First-principles data

1. sodium bismuth oxide NaBiO2 (P63/mmc): GGA-PBE cell volume per atom 19 Å³/atom [measured: NaBiO2 (C2/c): volume = 15.60 Å³/atom (diffraction)]
2. Co2OSSb2 (Pm), -0.75% equibiaxial strain in (010): PET-OMAD-S (machine-learned potential) E_strained − E_unstrained 1.167 meV atom⁻¹, mean biaxial stress (tension positive) -1.609 GPa
3. chromium molybdenum oxide Cr2MoO9 (Cmmm): GGA-PBEsol mass per unit volume 3.569 g/cm3, average distance from each atom to its closest neighbor 1.807 Å, a-axis length 6.970 Å, b-axis lattice constant 12.51 Å, unit-cell parameter c 3.671 Å, average Cr-site bond length (6 nearest neighbors) 1.807 Å
4. CdZn3Te4 (P3m1), -2.4% biaxial strain in the (0001) plane: GGA-PBEsol hole conductivity effective mass (directional harmonic mean) 0.237 m_0, E_strained − E_unstrained 10.86 meV atom⁻¹, mean biaxial stress (tension positive) -2.422 GPa
5. Ca3CdS3Se3Zn2 (P31m): GGA-PBEsol cell volume per atom 27 Å³/atom
6. Zr3GeSi2N8 (Pm): GGA-PBEsol CBM effective mass 0.47 m_0
7. Sn2TiSiO8 (Cmm2): GGA-PBEsol computed bandgap energy 1.9 eV
8. PbCdS2 (R-3m): GGA-PBEsol (remark: doubtful) ε_∞ (isotropic average) 12.80, polarization-averaged long-wavelength refractive index 3.578
9. lithium bismuth titanium oxide LiBiTi2O6 (R3), -2% equibiaxial strain in (0001): GGA-PBEsol cell volume per atom 11 Å³/atom
10. lead titanium oxide PbTiO3 (Pm-3m), under an applied pressure of 5 GPa: rVV10 bulk modulus B_0 200 GPa [measured: PbTiO3 (P4mm) at ambient pressure: bulk modulus = 81.56 GPa]
11. Mg4Ga2O7 (P63/mmc): GGA-PBEsol mass per unit volume 3.961 g/cm3, average distance from each atom to its closest neighbor 1.959 Å, a-axis length 3.231 Å, unit-cell parameter c 32.33 Å, average Mg-site bond length (4 nearest neighbors) 1.965 Å
12. bcc Fe (Im-3m): r²SCAN net magnetic moment μ 2.7 μB/atom [measured: saturation moment per atom = 2.22 μB (bulk)]
13. Cs6ZnSnS6 (Cm), -1.2% biaxial strain in the (100) plane: GGA-PBEsol E_strained − E_unstrained 0.966 meV atom⁻¹, mean biaxial stress (tension positive) -0.328 GPa
14. ordered GaTe0.5Se0.5, 2D slab, ε_yy = +2%, other strain components zero, y in-plane and ⊥ shortest lattice vector: HSE06@PBE (remark: doubtful) valence band maximum below the vacuum level 5.9 eV
15. barium lead tin oxide BaPbSn2O6 (P4/mmm): PW91 (remark: doubtful) hole conductivity effective mass (directional harmonic mean) 1.562 m_0
16. CGe2Si (Cm), +1.5% [001] uniaxial strain: GGA-PBEsol cell volume per atom 16 Å³/atom